We ran DFT (r2SCAN) on SrRhO6I (space group P312) and found that its static permittivity is 9.
We ran DFT (PBEsol) on TeSe₂ (space group P4₁2₁2) (remark: doubtful) and found that its static permittivity is 61.
We ran DFT (r2SCAN) on ordered Mg₀.₅Cd₀.₂₅Zn₀.₂₅Se (space group Cm) (biaxially strained by -0.8% in the (001) plane) and found that its static permittivity is 8.
We ran DFT (r2SCAN) on SnPbCl₄ (space group P1̄) and found that its static permittivity is 25.
When ordered Cs₀.₂₅K₀.₇₅H (space group I4/mmm) (biaxially strained by +0.8% in the (001) plane) is calculated with DFT (r2SCAN), the static permittivity is 12.
We ran DFT (PBEsol) on MgGaNO (space group Pca2₁) and found that its static permittivity is 8.
We ran DFT (PBEsol) on InGaOSe₂ (space group Cc) and found that its static permittivity is 10.
We ran DFT (r2SCAN) on IrSbP (space group P2₁/c) (biaxially strained by +3% in the (001) plane) (remark: doubtful) and found that its static permittivity is 27.
We ran r2SCAN+D4 on AlGa₂PO₇ (space group Cm) and found that its static permittivity is 8.
As measured, unstrained AlN (P63mc) has a static permittivity of 9.1 (zero frequency). When wurtzite aluminum nitride (space group P6₃mc) (shear strain of +2.25% between the [0001] and [112̄0] directions) is calculated with DFT (r2SCAN), the static permittivity is 8.
We ran DFT (PBEsol) on MgCu₂SiS₄ (space group I4̄2m) and found that its static permittivity is 9.
We ran DFT (r2SCAN) on K₂ScSbTe₃S (space group Pm) (+1.2% axial strain in the [001] direction) and found that its static permittivity is 21.
We ran DFT (PBEsol) on ordered MgS₀.₅Se₀.₂₅Te₀.₂₅ (space group Amm2) and found that its static permittivity is 7.
We ran r2SCAN+D3(BJ) on Cs2LiAlF6 (space group P-3m1) and found that its static permittivity is 7.
We ran DFT (r2SCAN) on BeCd3SeTe3 (space group Cm) (remark: doubtful) and found that its static permittivity is 10.
When CO2 (Pa-3) is measured, the static permittivity is 2.12 (polycrystal, 96% dense, time-domain reflectometry). We ran DFT (r2SCAN) on carbon dioxide (CO₂) (space group Cc) and found that its static permittivity is 7.
When AlVO4 (space group Cmcm) is calculated with DFT (r2SCAN), the static permittivity is 9.
When RbLi2InBr5Cl (space group P1) is calculated with DFT (r2SCAN), the static permittivity is 7.
We ran DFT (PBEsol) on LaYMo₂N₆ (space group Amm2) (biaxially strained by -1.5% in the (010) plane) (remark: doubtful) and found that its static permittivity is 27.
When LaSeF (space group P63mc) is calculated with DFT (r2SCAN), the static permittivity is 13.
We ran r2SCAN+D3(BJ)-ATM on LaAgO₂ (space group P6₃/mmc) and found that its static permittivity is 11.
When MgGa₂Se₂Te₂ (space group C2) (biaxially strained by +2% in the (100) plane) is calculated with r2SCAN+D3(BJ), the static permittivity is 10.
We ran DFT (r2SCAN) on ordered K₀.₅Rb₁.₅PtH₂ (space group P4̄m2) (-1.6% axial strain in the [100] direction) and found that its static permittivity is 6.
When CdSiCl₆ (space group R3̄) is calculated with DFT (PBEsol), the static permittivity is 12.
When ordered Cd₀.₂Mg₀.₆Zn₀.₂S₀.₄Te₀.₆ (space group Cm) (biaxially strained by -2.4% in the (001) plane) is calculated with DFT (r2SCAN), the static permittivity is 8.
Experiment gives ZrO2 (phase not stated) a static permittivity of 25 (gate dielectric). We ran DFT (PBEsol) on ZrO2 (space group C2/m) (on the lattice of SnO2) and found that its static permittivity is 15.
When Mg₂SO (space group Cmmm) (shear strain of +1.8% between the [010] and [100] directions) is calculated with DFT (PBEsol), the static permittivity is 7.
We ran DFT (PBEsol) on MgBe₇S₅Se₃ (space group P3m1) and found that its static permittivity is 8.
We ran DFT (PBEsol) on ordered In₀.₂Ga₀.₄Al₀.₄P (space group R3m) (remark: doubtful) and found that its static permittivity is 12.
When BaHOI (space group P63mc) (at 1.5 GPa) is calculated with DFT (r2SCAN), the static permittivity is 7.
We ran DFT (PBEsol) on ScInGaN₃ (space group P3m1) and found that its static permittivity is 47.
Experiment gives unstrained TiO2 (phase not stated) a static permittivity of 96 (polycrystal, 298 K, at 1 MHz). When titanium dioxide-II (space group Pbcn) (shear strain of +3.6% between the [001] and [100] directions) is calculated with DFT (r2SCAN), the static permittivity is 68.